First-principles data

With MACE-MPA-0 (machine-learned potential), we obtain for TaNbC2 [P-6m2] a bulk elastic modulus of 304 GPa.
Calculations on antifluorite Rb2Se [Fm-3m] (at 0.5 GPa) with PBEsol yield a polycrystalline Poisson's ratio ν (Hill average) of 0.323, a polycrystalline P-wave velocity of 2.820 km/s, a transverse wave speed c_T in a polycrystalline solid of 1.440 km/s and a Debye temperature from elastic constants of 139.8 K.
Calculations on Mg3InC [#221] with r2SCAN (remark: without LO-TO splitting) yield a highest Γ-point phonon frequency of 511 1/cm.
With PBEsol, we obtain for ferroelectric LiTaO3 a bulk elastic modulus of 132 GPa. When it is measured, the bulk modulus is 126.36 GPa (trigonal, 298 K, adiabatic, Hill average of single-crystal elastic constants).
With PBE, we obtain for NbTa2CN2 [#187] (with the lattice vectors of NbW2CN2) a N(E) within ~0.2 eV of E_F of 0.377 states/eV per atom.
With LAK, we obtain for zinc-blende AlP [#216] (uniaxial [111] strain of +2%, laterally clamped) an E(ε) − E(0) of 4.710 meV/atom and an applied uniaxial stress (σ > 0 for tension) of 3.609 GPa.
Calculations on GaBNP [P3m1] (+1.2% biaxial strain in the (0001) plane) with PBEsol yield an electron band mass of 0.23 m_0.
Calculations on cubic ReO3 (under biaxial strain of -2.4% in the (001) plane) with PBEsol yield a V/N of 13 Å3/atom. In the lab, unstrained ReO3 (Pm-3m) shows a volume of 13.02 Å³/atom (diffraction).
With r2SCAN, we obtain for D022-TiGa3 [#139] (under biaxial strain of +0.5% in the (001) plane) a V/N of 16 Å3/atom. As measured, unstrained TiGa3 (I4/mmm) has a volume of 15.75 Å³/atom (diffraction).
With r2SCAN, we obtain for MgAgAs-type ScAuSn a ΔE_f of -0.9 eV/atom.
With PW91, we obtain for ZrPtGe [#216] a lowest zone-center optical phonon frequency (negative if imaginary) of 169.3 1/cm, an average high-frequency dielectric constant of 17.94, an orientationally averaged refractive index in the long-wavelength limit of 4.236 and an optical anisotropy Δn (n_e − n_o) of 0.000.
Calculations on SnSi3 [#115] (under biaxial strain of -0.75% in the (001) plane) with PBEsol yield a C44 of 55.28 GPa, an E(ε) − E(0) of 1.109 meV/atom, a mean in-plane stress (negative in compression) of -0.935 GPa, a polycrystalline Poisson's ratio ν (Hill average) of 0.257, a polycrystalline P-wave velocity of 6.171 km/s and a transverse wave speed c_T in a polycrystalline solid of 3.528 km/s.
Calculations on NbTaMo2 [#65] with AM05 yield a V/N of 16 Å3/atom.
Calculations on cubic Laves phase ZrMo2 with r2SCAN yield a N(E) within ~0.2 eV of E_F of 0.513 states/eV per atom, a ħω_p (directional average) of 5.088 eV and an orientation-averaged ρλ product of 12.06 10⁻¹⁶ Ω m².
With PET-OMAD-S (machine-learned potential), we obtain for SnSi7 [#156] a bulk elastic modulus of 79 GPa.
Calculations on FeB-type ZrSi with PET-OMAD-S (machine-learned potential) yield a bulk elastic modulus of 133 GPa.